CsRbCd2P2 [No. 164] | DD-RSH-CAM | calculated largest gap near E_F: 1.046 eV | calculated energy gap between occupied and unoccupied states: 1.046 eV
KMg2Zn2Bi3 [R-3m] | PET-OMat-S (machine-learned potential) | V/N: 31 Å3/atom
SrO2 [No. 15] | DFT-PBEsol | V/N: 15 Å3/atom; vs lab value: SrO2 (I4/mmm): volume = 13.76 Å³/atom (diffraction)
BaPdIn [P-62m], (10-10) surface, 20.1 Å film | SevenNet-0 (machine-learned potential) | surface energy per unit area: 0.3 J m⁻²